Calculations on rhombohedral niobium palladium sulfide Nb3PdS6 (No. 148) with r2SCAN+D3(BJ) yield an average volume per atom of 18.1 Å³ per atom. Calculations on the tetragonal hafnium nitride Hf5N4(100) surface (No. 87) (film thickness 7.1 Å) with HSE06 (remark: doubtful: it includes the strain energy of another functional's geometry) yield a specific surface energy of 2.21 J m-2. With SCAN+rVV10, we obtain for a neutral Te-on-Zr antisite defect in trigonal Zr2N2Te (No. 164) (30-atom supercell) a density of electronic states g(E) within roughly 0.4 eV on either side of the Fermi level of 0.102 states/eV per atom. With HSE06, we obtain for a neutral Ta vacancy in Ta2NbB6 (P-31m) (27-atom cell) a density of electronic states g(E) within roughly 0.4 eV on either side of the Fermi level of 0.197 states/eV per atom. Calculations on the monoclinic Ta-Mo compound Ta3Mo(010) surface (No. 11) (film thickness 9.2 Å) with rev-vdW-DF2 yield a work function φ of 5.03 eV. With LDA, we obtain for a neutral Se-on-Ta antisite defect (site 3 of 3) in rhombohedral Ta3MoS7Se (No. 160) (36-atom cell, chemical potentials of the pure elements) (remark: doubtful: it includes the strain energy of another functional's geometry) an energy of formation of 4.57 eV. With r2SCAN+rVV10, we obtain for post-perovskite magnesium metagermanate (No. 63) a theoretical largest gap near EF of 3.586 eV and a theoretical HOMO-LUMO gap of 3.586 eV. As measured, MgGeO3 (Pbca) has an optical gap of 5.68 eV (polycrystal, 295 K, diffuse reflectance). With MACE-MPA-0 (machine-learned potential), we obtain for rhombohedral gallium aluminum nitride Ga6AlN7 (No. 160) a C44 of 85.08 GPa, an isotropic Poisson ratio (VRH) of 0.240 and an estimated Vickers hardness (empirical correlation) of 14.84 GPa. With r2SCAN+rVV10, we obtain for the (110) surface of Sr4Mg3Ag (P4/mmm) (8.6 Å film) a work function φ of 2.87 eV. With HSE06, we obtain for orthorhombic Nb-Ag-Hg compound Nb3AgHg (No. 42) a theoretical VBM–CBM gap of 0.00 eV. Calculations on a Nb atom occupying a Sc lattice site in full-Heusler ScNi2In (Nb doping level: 25%) with HSE06 yield a density of electronic states g(E) within roughly 0.4 eV on either side of the Fermi level of 0.484 states/eV per atom. Calculations on monoclinic Hf5SSe9 (No. 8) with r2SCAN+D3(BJ) yield a cell parameter a of 32.30 Å, a lattice parameter b of 3.734 Å, a c of 6.179 Å, a D_calc of 7.290 g/cm3, a ⟨dNN⟩ of 2.633 Å and an interaxial angle β in the conventional cell of 90.08 deg. With r2SCAN, we obtain for ZrIrAl2 (Cmcm) a D_calc of 8.233 g/cm3, a ⟨dNN⟩ of 2.571 Å, a cell parameter a of 4.163 Å, a lattice parameter b of 9.722 Å, a c of 6.725 Å and an average bond length from Al to its 12 closest atoms of 2.895 Å. Calculations on Hf2NbSb (P4/mmm) with r2SCAN+SOC (remark: doubtful: it includes the strain energy of another functional's geometry) yield a formation enthalpy of -0.38 eV atom⁻¹. With r2SCAN, we obtain for a neutral Cr vacancy in CrAs2 (Pnn2) (36-atom cell) (remark: doubtful: the moment doesn't fit the electron count, so bands are partly filled on this k-mesh) a net spin magnetization integrated over the cell of 2.199 μ_B and a largest atomic spin magnetic moment of 2.808 μ_B. With PBEsol+DMFT, we obtain for monoclinic Mn-Pd-In-Bi compound Mn2Pd4InBi (No. 12) a maximum long-time d-shell magnetic moment in the paramagnetic phase of 3.981 μ_B and a largest equal-time local magnetic moment of any d shell of 4.056 μ_B. With r2SCAN-L, we obtain for UNi3Pt2 (Imm2) (remark: doubtful: it includes the strain energy of another functional's geometry) a ΔE_mix vs. F-43m UPt5 and F-43m UNi5 of 6.756 meV atom⁻¹. With PBEsol, we obtain for a Ge atom occupying a Sb lattice site (site 2 of 3) in monoclinic Ga5Al2P4Sb3 (No. 8) (sublattice concentration 1/9) a substitution energy of 0.12 eV. With SOGGA, we obtain for the orthorhombic CuSbS(010) surface (No. 62) (film thickness 5.9 Å) (remark: doubtful: it includes the strain energy of another functional's geometry) a specific surface energy of 0.33 J m-2. Calculations on trigonal Mg-Y-Au compound Mg3Y2Au4 (No. 164) with PET-OMAD-S (machine-learned potential) (remark: without LO-TO splitting) yield an ω_max(Γ) of 240 cm⁻¹. With HSE06, we obtain for a slab cut parallel to the (110) plane of Ca-Cu-Bi compound CaCuBi (thickness of about 9 Å, with substitution of the outermost Ca by Mg) a valence band maximum below the vacuum level of 4.15 eV. With r2SCAN, we obtain for a S atom occupying a Se lattice site (site 1 of 2) in trigonal Nb2MoSe2Te4 (No. 156) (sublattice concentration 1/8) (remark: doubtful: it includes the strain energy of another functional's geometry) a substitution energy of -0.12 eV. With r2SCAN, we obtain for the tetragonal Ta-W-Mo compound Ta4WMo(110) surface (No. 123) (film thickness 4.5 Å) a specific surface energy of 2.85 J m-2. Calculations on the trigonal AlSiCN(11-20) surface (No. 156) (film thickness 7.7 Å) with r2SCAN yield a valence band maximum below the vacuum level of 5.28 eV.